Sr2ZnN2 (I4/mmm): theory against experiment

### Lattice constant a
| source | value | notes |
|---|---|---|
| expt. | 3.857 Å | diffraction |
| PBEsol | 3.826 Å | calculated |
| r2SCAN | 3.858 Å | calculated |

### Lattice constant c
| source | value | notes |
|---|---|---|
| expt. | 12.935 Å | diffraction |
| r2SCAN | 12.81 Å | calculated |
| PBEsol | 12.71 Å | calculated |

### Volume
| source | value | notes |
|---|---|---|
| expt. | 19.24 Å³/atom | diffraction |
| PET-MAD-S 1.6 (machine-learned potential) | 18.92 Å³/atom | calculated |
| LDA | 17.92 Å³/atom | calculated |
| SevenNet-0 (machine-learned potential) | 19.46 Å³/atom | calculated |
| PET-OMat-S (machine-learned potential) | 19.46 Å³/atom | calculated |
| PET-OMAD-S (machine-learned potential) | 18.52 Å³/atom | calculated |
| HSE06 | 19.01 Å³/atom | calculated |
| PBEsol | 18.61 Å³/atom | calculated |
| r2SCAN+rVV10 | 18.73 Å³/atom | calculated |
| r2SCAN | 18.96 Å³/atom | calculated |
| vdW-DF-C09 | 18.38 Å³/atom | calculated |
| rev-vdW-DF2 | 19.25 Å³/atom | calculated |
| PW91 | 19.25 Å³/atom | calculated |
| PBE | 19.38 Å³/atom | calculated |
| MACE-MPA-0 (machine-learned potential) | 19.41 Å³/atom | calculated |